MgZn$_3$Se$_2$Te$_2$ in P3m1
functional: vdW-DF2
bulk modulus: 38 GPa

Ta$_2$Co in I4/mcm, (001)-plane biaxial strain: -2%
functional: PBEsol
volume: 15 Å³ per atom
measured: unstrained Ta2Co (I4/mcm): volume = 15.49 Å³/atom (diffraction)

PtNiAgAl3 in P4mm
functional: r2SCAN-L
energy of formation: -0.5 eV per atom

In$_3$Sn in I4/mmm
functional: PET-OMat-S (machine-learned potential)
volume: 28 Å³ per atom

NaAgTiF$_6$ in P312
functional: LDA
remark: doubtful
mean electron mass: 5.94 electron masses

Mg$_3$Zn$_3$S$_5$Se in P3m1
functional: LDA
theoretical smallest direct gap: 1.739 eV

Mg$_2$Sc$_6$CO in Fm$\bar{3}$m
functional: r2SCAN
volume: 19 Å³ per atom

Co$_3$Si in P6$_3$/mmc, +2.4% strain applied along the [0001] axis
functional: HISS
lowest optical phonon at the zone centre (negative if imaginary): -420.3 cm⁻¹